intermetallic FePt₂Pd (P4/mmm) by LDA (remark: not the ground state) -> volume 13.7 Å³ per atom
intermetallic V₂MnIr₂Ru (I4mm) by PET-OMat-S (machine-learned potential) -> volume 14.0 Å³ per atom
intermetallic PdNi₂Al (P4/mmm), pressure: 2.5 GPa by HSE06 (remark: without LO-TO splitting) -> highest zone-center phonon frequency 301 cm⁻¹
intermetallic Y₂Au₂Sn (Immm) by MACE-MPA-0 (machine-learned potential) -> lowest optical phonon at the zone centre (negative if imaginary) 37.16 cm⁻¹
Ti₂FeIr₂PdAl₂ (P4̄m2), biaxially strained by -2% in the (001) plane by AM05 -> net magnetic moment 0.06 μB per atom
Ge₃Si₁₁ (R3m) by HSEsol+SOC -> calculated band gap 0.98 eV
strontium tin nitride SrSn₂N₂ (R3̄m) by SevenNet-l3i5+D3(BJ) (machine-learned potential) (remark: doubtful: it relaxed to a cell whose proportions differ from the given one's by over 8%; without LO-TO splitting) -> highest zone-center phonon frequency 462 cm⁻¹
ordered Mg₂Sn₀.₅Si₀.₅O₄ (I4̄) by PBEsol -> lowest optical phonon at the zone centre (negative if imaginary) 94.25 cm⁻¹, mean electronic relative permittivity 3.107, long-wavelength refractive index (mean over directions) 1.763, birefringence (extraordinary less ordinary index) 0.001
Zn₂GeO₄ (I4̄2m) by PBEsol -> formation energy -1.56 eV per atom
cesium cobalt phosphide CsCo₂P₂ (I4/mmm), under uniaxial strain of -0.8% in the [001] direction by r²SCAN (remark: without LO-TO splitting) -> highest zone-center phonon frequency 391 cm⁻¹
lead aluminum tantalum oxide Pb₂AlTaO₆ (Fm3̄m) by MACE-MPA-0 (machine-learned potential) -> Poisson's ratio (Hill average) 0.292, longitudinal speed of sound in a polycrystal 5.363 km/s, transverse speed of sound in a polycrystal 2.908 km/s, elastic Debye temperature 415.7 K
ordered ZnS₀.₄Se₀.₂Te₀.₄ (R3m) by r²SCAN -> hole mass (harmonic mean over directions) 0.312 m_e
barium hafnium zirconium oxide Ba₃Hf₂ZrO₉ (P3̄m1) by PBEsol -> elastic constant C33 287.2 GPa, elastic constant C44 114.5 GPa, Poisson's ratio (Hill average) 0.244, longitudinal speed of sound in a polycrystal 6.296 km/s, transverse speed of sound in a polycrystal 3.663 km/s, elastic Debye temperature 496.7 K
tungsten iron silicide WFe₃Si₂ (P4/mmm), under uniaxial strain of +1.5% in the [100] direction by WC -> density of states within about 0.2 eV of the Fermi level 0.523 states/eV per atom
Pb₃ZnSTeSe₂ (Amm2) by HSE06 -> calculated band gap 0.93 eV
strontium cadmium tin oxide SrCdSn₂O₆ (R3) by HSE06 (remark: doubtful: it includes the strain energy of another functional's geometry) -> energy of mixing from CdSnO3 and SrSnO3 in the R-3 structure -1.453 meV/atom
PtGeTe (Pmn2₁) by LDA -> density of states within about 0.2 eV of the Fermi level 0.179 states/eV per atom
intermetallic VPd₃ (Pm3̄m), under uniaxial strain of +2.25% in the [111] direction by WC (remark: not the ground state) -> density of states within about 0.2 eV of the Fermi level 1.219 states/eV per atom, mean Fermi velocity 2.140 10⁵ m/s, spin polarisation near the Fermi level 87.47 %, largest spin moment on one atom 1.325 μB
CaMg₂NBi (P4/mmm), at the lattice parameters of CaMg₂NSb by mTASK -> onset of strong absorption (10 per μm) 2.056 eV, reflectance at 589 nm 27.50 %, refractive index at 589 nm 3.119, extinction coefficient at 589 nm 0.492, refractive index at 193 nm 1.653, extinction coefficient at 193 nm 2.237
HfWSi₂C₄ (P3m1) by AM05 -> volume 12.1 Å³ per atom
LiY2Ag (P4/mmm) by r²SCAN -> formation energy -0.12 eV per atom
In₃AlN₃Sb (Cm) by SCAN -> density of states within about 0.2 eV of the Fermi level 0.041 states/eV per atom
YHS2 (Pmn21) by HSE06+D3 -> highest zone-centre vibration of the computed cell 2677 cm⁻¹
BaAu2O4 (I41/a), -1.2% uniaxial strain along [001] by PBEsol -> volume 15.0 Å³ per atom [expt.: unstrained BaAu2O4 (I41/a): volume 15.14 Å³/atom (diffraction)]